Simulation summary

MGGAC predicts that trigonal InGa2AlAs4 (indium gallium aluminum arsenide) (P3m1, #156) has a theoretical band gap E_g of 1.55 eV.
DFT-HSE06 gives In3GaAl2N6 (P3m1) a theoretical lowest direct band-gap energy E_dir of 1.560 eV.
LDA+U gives CuAgCoBr4 (I-4) (+1.5% uniaxial strain along [110]) a magnetization M of 0.43 μ_B/atom.
DFT-PBEsol predicts that tetragonal LuRh2PtB (lutetium rhodium platinum boride) (P4/mmm, #123) has a wavenumber of the lowest-lying optical phonon at the Brillouin zone centre (negative if imaginary) of 87.21 cm^-1.
DFT-HSE06 predicts that WMoPt2 (Pmmm) has a transverse elastic wave velocity in the polycrystal of 2.970 km/s and a Debye characteristic temperature from elastic data of 399.2 K.
MACE-MPA-0 (machine-learned potential) gives LiScIrAs (F-43m) a polycrystalline shear modulus in the Voigt-Reuss-Hill approximation of 44.17 GPa, a Hill Young's modulus E_H of 121.4 GPa, a C11 of 188.2 GPa, a C12 of 146.6 GPa, a C44 of 72.75 GPa and a polycrystalline Poisson's ratio ν (Hill average) of 0.374.
DFT-PBEsol gives Cu2NiCo (P4/mmm) an atomic volume of 10.9 Å³ per atom.
DFT-PBEsol predicts that trigonal Ti5Mo intermetallic (P-3m1, #164) has a density of states N(E) averaged over approximately E_F ± 0.2 eV of 1.816 states/eV per atom, a Drude plasma energy ħω_p averaged over directions of 4.208 eV, a free-carrier plasma energy in the ab plane of 4.233 eV, a free-carrier plasma energy in the c direction of 4.157 eV, a (ρλ)_avg over directions of 7.435 10⁻¹⁶ Ω m² and a resistivity–mean free path product in the basal plane of 7.177 10⁻¹⁶ Ω m².
BEEF-vdW gives LaGa6Si (P4/mmm) a theoretical band gap E_g of 0.00 eV.
AM05 predicts that SrAg2AlGe (C2) has a theoretical band gap E_g of 0.00 eV.
DFT-PBEsol gives tetragonal AlGaNAs (P-4m2, #115) a wavenumber of the lowest-lying optical phonon at the Brillouin zone centre (negative if imaginary) of 70.51 cm^-1.
DFT-r2SCAN predicts that tetragonal CsNaPdH2 (cesium sodium palladium hydride) (I4mm, #107) (+0.75% biaxial strain in the (001) plane) (remark: doubtful) has a mean clamped-ion dielectric constant of 6.426 and a direction-averaged n(0) of 2.535.
r2SCAN+rVV10 predicts that γ''-Ni3Nb (I4/mmm, #139) has a density of states N(E) averaged over approximately E_F ± 0.4 eV of 0.482 states/eV per atom.
DFT-HSE06 gives Mo3S2Se4 (P-3m1) a theoretical band gap E_g of 0.00 eV.
PET-OMAD-S (machine-learned potential) gives cubic SnSTe (F-43m, #216) an atomic volume of 27.5 Å³ per atom.
Experiment gives unstrained BP (F-43m) a volume of 11.68 Å³/atom (diffraction). DFT-PBEsol predicts that wurtzite BP (+1.5% biaxial strain in the (10-10) plane) has an atomic volume of 11.9 Å³ per atom.